First-principles data

r²SCAN+rVV10 predicts that orthorhombic Ba<sub>2</sub>BiNbO<sub>6</sub> (Amm2) (remark: doubtful) has an electron band mass of 5.77 mₑ.

PBE+D3 predicts that periclase (magnesium oxide) (under an applied pressure of 1.5 GPa) has an electron band mass of 0.35 mₑ.

DFT (PBEsol) predicts that Cs2Tl2BrCl5 (I4mm) (-1.2% uniaxial strain along [100]) (remark: doubtful) has an electron band mass of 0.25 mₑ.

DFT (PBEsol) predicts that zinc-blende copper(I) iodide has an electron band mass of 0.14 mₑ. As measured, it has an electron mass of 0.3 m_e (quoted handbook value).

optB88-vdW gives rhombohedral PbGe<sub>4</sub>Se<sub>3</sub>Te<sub>2</sub> (R3m) ((0001) biaxial strain, ε = +1.2%) an electron band mass of 0.23 mₑ.

DFT (PBE) predicts that orthorhombic Hf<sub>2</sub>ZrTiO<sub>8</sub> (Pmm2) (under an applied pressure of 10 GPa) (remark: doubtful: the differences between the cells may be largely numerical noise or rounding) has an electron band mass of 1.28 mₑ.

DFT (PBEsol) gives HfZr3O8 (P-4m2) (+1.5% biaxial strain in the (001) plane) an electron band mass of 0.78 mₑ.

revTPSS gives alpha-lithium metaborate an electron band mass of 0.60 mₑ.

MS2 predicts that trigonal ordered Ga<sub>0.5</sub>Al<sub>0.5</sub>P (P3m1) (under uniaxial strain of -1.5% in the [11-20] direction) has an electron band mass of 0.38 mₑ.

DFT (PBEsol) gives orthorhombic Nb<sub>2</sub>S<sub>5</sub> (Pbam) an electron band mass of 0.39 mₑ.

DFT (PBEsol) gives orthorhombic Ba<sub>3</sub>HfTi<sub>2</sub>O<sub>9</sub> (Cmm2) an electron band mass of 0.63 mₑ.

optB88-vdW predicts that rhombohedral InGaO<sub>3</sub> (R32) has an electron band mass of 0.16 mₑ.